Simulation summary

| Crystal | Space group | Case | Method | Remark | Volume [Å³/atom] | observed |
|---|---|---|---|---|---|---|
| Nb3TaP4 | Pmm2 | - | PBEsol | - | 16 | - |
| KRbS3 | Cmc21 | - | PBEsol | - | 28 | - |
| Mn2SrB2O7 | R32 | - | PBE+U | - | 16 | - |
| B2 ZnAg | - | under uniaxial strain of +0.5% in the [111] direction | PET-OMAD-S (machine-learned potential) | - | 15 | unstrained ZnAg (Pm-3m): volume 15.72 Å³/atom (diffraction) |
| Sc3Y2N5 | C2/m | (100) in-plane biaxial strain of +2% | r2SCAN | - | 13 | - |
| Sb2STe2 | Cm | - | rev-vdW-DF2 | - | 30 | - |
| wurtzite InP | P63mc | - | LDA | - | 25 | InP (F-43m): volume 25.27 Å³/atom (diffraction) |
| Ta3Co3Ge2Si | P-6 | - | PBEsol | - | 14 | - |
| GaAlN2 | P3m1 | (11-20) in-plane biaxial strain of -2% | PET-MAD-S 1.6 (machine-learned potential) | - | 11 | - |
| WAl | Cmmm | - | r2SCAN | - | 15 | - |
| HgSn2SeTe2 | P3m1 | - | PET-OMat-S (machine-learned potential) | - | 30 | - |
| ZnFe5O8 | F-43m | - | PBEsol | not the ground state | 9 | - |
| W2Nb2Se5Te3 | P3m1 | - | rev-vdW-DF2 | - | 23 | - |
| HgPbSeTe | R3m | at 0.5 gigapascals | r2SCAN | - | 29 | - |
| SnAuCuAg | F-43m | - | MACE-MPA-0 (machine-learned potential) | - | 18 | - |
| Bi2In2Pd3Co3 | Pmm2 | - | PBEsol | - | 18 | - |
| HfMoCN | P3m1 | - | PBEsol | - | 11 | - |
| AlIn3S4 | I-42m | - | PET-OMat-S (machine-learned potential) | - | 25 | - |
| Al4GaInP6 | C222 | under uniaxial strain of +0.75% in the [010] direction | GFN1-xTB (tight binding) | - | 22 | - |
| BiSnCuAu | P3m1 | - | PBEsol | - | 22 | - |
| NiKPS4 | P42/mnm | (001) in-plane biaxial strain of +1% | r2SCAN | - | 27 | - |
| monoclinic ZrLi2O3 | - | (001) in-plane biaxial strain of +3% | rigid-ion Morse (force field) | - | 11 | - |
| GeZrO4 | P21/m | under uniaxial strain of +2% in the [010] direction | PBE | - | 12 | unstrained GeZrO4 (I41/a): volume 10.41 Å³/atom (diffraction) |
| Zn5V4 | I4/mmm | - | PET-MAD-S 1.6 (machine-learned potential) | - | 14 | volume 14.22 Å³/atom (diffraction) |
| K2SeBr6 | Fm-3m | (001) in-plane biaxial strain of +1% | PET-OMAD-S (machine-learned potential) | - | 31 | unstrained K2SeBr6 (Fm-3m): volume 30.91 Å³/atom (diffraction) |
| WLa2O6 | I-42m | (001) in-plane biaxial strain of +1% | PBE | - | 17 | unstrained WLa2O6 (Pmn21): volume 15.04 Å³/atom (298 K, diffraction) |
| SbB5N6 | P3m1 | - | r²SCAN+D3(BJ) | - | 11 | - |
| MgZnO2 | Cmmm | +1.6% biaxial strain in the (001) plane | PET-OMAD-S (machine-learned potential) | - | 13 | - |
| TiZr2Se6 | R-3 | - | rev-vdW-DF2 | - | 24 | - |
| WMoN2 | P3m1 | (10-10) in-plane biaxial strain of -1% | PBE | - | 10 | - |
| AlGaInP3 | Imm2 | (001) in-plane biaxial strain of +1% | GFN1-xTB (tight binding) | - | 23 | - |
| Si6GeC5 | P31m | (0001) in-plane biaxial strain of -2% | PET-OMat-S (machine-learned potential) | - | 12 | - |